First-principles data

DFT-r2SCAN predicts that CrTi2Se4 (C2/m) has a magnetisation of 0.49 T and a spin polarisation at Fermi level of 88 %.
DFT-r2SCAN predicts that the La-Mg-Al compound La2MgAl (Imm2, #44) has a magnetisation of 0.023 T and a spin polarisation at Fermi level of -19 %.
DFT-r2SCAN predicts that the Nb-V-Cr-Ru compound NbVCrRu (P4mm, #99) has a magnetisation of 0.010 T and a spin polarisation at Fermi level of -43 %.
r2SCAN+U gives CaEu2Cu2O6 (C2/c) a magnetisation of 1.19 T and a spin polarisation at Fermi level of 100 %.
DFT-r2SCAN predicts that the Y-Zr-Ga compound Y2Zr3Ga4 (P21/c, #14) has a magnetisation of 0.13 T and a spin polarisation at Fermi level of 58 %.
DFT-r2SCAN predicts that the V-Zn-Ga compound V12ZnGa3 (Pmmm, #47) has a magnetisation of 0.42 T and a spin polarisation at Fermi level of -36 %.
r2SCAN+rVV10 predicts that K4Ac3PuTe8 (R-3m) has a magnetisation of 0.092 T.
DFT-r2SCAN predicts that Y3RhGe2 (yttrium rhodium germanide) (Pnma, #62) has a magnetisation of 0.031 T and a spin polarisation at Fermi level of 47 %.
DFT-r2SCAN gives the Sc-Ir-Sn compound Sc6IrSn2 (P-62m, #189) a magnetisation of 0.13 T and a spin polarisation at Fermi level of 49 %.
As measured, Fe2CuAl (F-43m) has a saturation moment per atom of 0.825 μB (polycrystal, 5 K, SQUID magnetometry at 5 T). DFT-r2SCAN predicts that the Fe-Cu-Al compound Fe2CuAl (I4/mmm, #139) has a magnetisation of 1.20 T and a spin polarisation at Fermi level of -23 %.
r2SCAN+rVV10 predicts that CsGaPu2Cl8 (cesium gallium plutonium chloride) (P2/m, #10) has a magnetisation of 0.34 T.
DFT-r2SCAN gives Sc2Co2Al (Cmmm) a magnetisation of 0.24 T and a spin polarisation at Fermi level of -9 %.
DFT-r2SCAN predicts that the La-Co-Al compound La4CoAl (F-43m, #216) has a magnetisation of 0.048 T and a spin polarisation at Fermi level of 22 %.
DFT-r2SCAN gives NaYb2TaO6 (sodium ytterbium tantalum oxide) (Pmn21, #31) a magnetisation of 0.17 T.
DFT-r2SCAN predicts that Li4AgPu3S8 (R-3m) has a magnetisation of 0.46 T and a spin polarisation at Fermi level of 99 %.
DFT-r2SCAN predicts that NbMnGe (niobium manganese germanide) (Pnma, #62) has a magnetisation of 0.60 T and a spin polarisation at Fermi level of 11 %.
r2SCAN+U predicts that Cr2MoF8 (chromium molybdenum fluoride) (C2/m, #12) has a magnetisation of 0.34 T and a spin polarisation at Fermi level of 100 %.
DFT-r2SCAN predicts that Sc3Pu(BO3)4 (C2) has a magnetisation of 0.27 T.
DFT-r2SCAN predicts that the Co-Al compound CoAl2 (I4/mmm, #139) has a magnetisation of 0.30 T and a spin polarisation at Fermi level of 1 %.
DFT-r2SCAN predicts that the Ti-Co-Ga compound Ti3Co2Ga (P4/mmm, #123) has a magnetisation of 0.39 T and a spin polarisation at Fermi level of 68 %.
r2SCAN+rVV10 predicts that C12H20Ca2CuN6O22 (P-1, #2) has a magnetisation of 0.020 T.
r2SCAN+U predicts that PbInMoF6 (lead indium molybdenum fluoride) (P-31c, #163) has a magnetisation of 0.21 T.
r2SCAN+rVV10 predicts that PaP2S6 (P42/m, #84) has a magnetisation of 0.050 T.
r2SCAN+U predicts that CuFeCrO4 (copper iron chromium oxide) (P4122, #91) has a magnetisation of 0.16 T.